First-principles data

MACE-MPA-0 (machine-learned potential) run on Ti4Ag3Hg (I4/mmm) finished: volume = 17.5 Å³ per atom
r2SCAN+SOC run on Ta4AlGe (I422) finished: volume = 16.8 Å³ per atom
DFT-r2SCAN run on La2CuAsS5 (Ima2) finished: volume = 21.2 Å³ per atom
DFT-PBEsol run on Ta2ZrC2Si (I4mm) finished: volume = 13.9 Å³ per atom
r2SCAN+rVV10 run on Ca2Rh3Ni (R-3m) finished: volume = 16.7 Å³ per atom
rVV10 run on BiSb3Te4S2 (Pm) finished: volume = 31.5 Å³ per atom
DFT-PBEsol run on WC-type NbN (P-6m2) finished: volume = 10.7 Å³ per atom [experimental value: volume = 10.44 Å³/atom (diffraction)]
PET-OMAD-S (machine-learned potential) run on delafossite CuGaO2 (R-3m) finished: volume = 10.9 Å³ per atom [experimental value: volume = 11.32 Å³/atom (diffraction)]